Computed values

MACE-MPA-0 (machine-learned potential) predicts that YPt2Cu (I4/mmm) (remark: without LO-TO splitting) has a top optical phonon of 192 cm-1.
DFT (PBEsol) gives Ti(V) in L12 Co₃V (substitution level 1/8) a density of states within about 0.4 eV of the Fermi level of 1.045 states/eV per atom.
DFT (PBEsol) predicts that Bi(Te) in stannite ZnCu₂SiTe₄ (substitution level 1/16) (remark: doubtful) has a substitution energy of 1.11 eV.
BEEF-vdW gives neutral V(Pd) (14-fold site) in Cu₅Pd₅B₂ (F4̄3m) (relative to the pure elements, supercell of 24 atoms) (remark: doubtful: it includes the strain energy of another functional's geometry) a defect formation energy of 1.75 eV.
rev-vdW-DF2 predicts that a neutral Ga-on-In antisite in InGaS2 (P63mc) (32-atom cell, from the pure elements) has a defect formation energy of -0.38 eV.
r2SCAN meta-GGA gives the (100) surface of Ca2BeN2 (I4/mmm) (5.3 Å film) a calculated band gap of 0.00 eV.
PET-OMat-S (machine-learned potential) predicts that Ca(Ba) (site 2 of 3) in Hf₄Ba₅S₁₃ (I4/mmm) (substitution level 1/10) has a substitution energy of 1.27 eV.
r2SCAN meta-GGA gives neutral V(Hf) in ordered Hf₀.₅Ti₀.₅N (I4₁/amd) (calculated in a cell of 32 atoms) a mean outward shift of the defect site's first shell of neighbours of 0.054 Å and a largest shift of a host atom of 0.126 Å.
PET-MAD-S 1.6 (machine-learned potential) predicts that Pd₂Sr₂Ba (Cmc2₁) has a shear modulus (Hill average) of 10.62 GPa, a Young's modulus (Hill average) of 27.85 GPa, a Poisson's ratio (Hill average) of 0.312, a longitudinal speed of sound in a polycrystal of 2.760 km/s, a transverse speed of sound in a polycrystal of 1.444 km/s and an elastic Debye temperature of 148.1 K.
MS-B86bl predicts that neutral V(Mg) in ZrY₂Mg₆ (P6/mmm) (calculated in a cell of 27 atoms) has a density of states within about 0.4 eV of the Fermi level of 0.843 states/eV per atom.
r2SCAN+SOC gives the rock-salt strontium polonide(001) surface (10.1 Å thin film) an ionization energy of 3.85 eV.
LAK gives NbTaHf (P4/nmm) a density of states within about 0.4 eV of the Fermi level of 1.321 states/eV per atom.
r2SCANh gives ordered HgAl₁.₅Ga₀.₅Se₂Te₂ (C2) a calculated band gap of 1.68 eV.
HSE06 hybrid DFT predicts that neutral V(O) (site 2 of 2) in Nb₅SrO₈ (P4/m) (relative to the pure elements, supercell of 28 atoms) (remark: doubtful: it includes the strain energy of another functional's geometry) has a defect formation energy of 5.71 eV.
optB88-vdW gives GaBa₄O (Pmn2₁) a density of states within about 0.4 eV of the Fermi level of 0.805 states/eV per atom.
DFT (PBEsol) predicts that ZnCdMgSe₃ (P6₃mc) has an elastic Debye temperature of 217.2 K.
HSE06 hybrid DFT gives Pd(Nb) in M-yttrium niobate (substitution level 1/8) a substitution energy of 11.67 eV.
HSE06 hybrid DFT gives neutral V(Sr) (site 2 of 2) in Cu₂FeSr₃O₉ (P3̄) (calculated in a cell of 45 atoms) (remark: doubtful) a net spin moment of the cell of 14.22 μB and a largest spin moment on one atom of 2.679 μB.
LDA+SOC gives the (11-20) surface of CaAg2S2 (P-3m1) (8.3 Å film) a surface energy of 0.79 J/m2.
r2SCAN meta-GGA gives the cadmium telluride(110) surface (Pbca) (9.0 Å thin film) an ionization energy of 5.79 eV. In the lab, CdTe (F-43m) shows an ionisation energy of 5.78 eV ((110) face).
r2SCAN meta-GGA gives Al substituting for Sn in HgSnBi2 (Fm-3m) (1 in 8) a density of states within about 0.4 eV of the Fermi level of 0.592 states/eV per atom.
r2SCAN meta-GGA predicts that P(B) in PtRh₂MgB (P4/mmm) (substitution level 1/8) has a density of states within about 0.4 eV of the Fermi level of 0.570 states/eV per atom.
r2SCAN+rVV10 predicts that Ru(Mg) in magnesium acetylide (P4₂/mnm) (6.25% Ru-doped) has a calculated widest gap near the Fermi level of 1.966 eV and a calculated gap between filled and empty levels of 1.966 eV.
MACE-MPA-0 (machine-learned potential) gives Sc₃Mg₅ (I4/mmm) a bulk modulus of 48 GPa.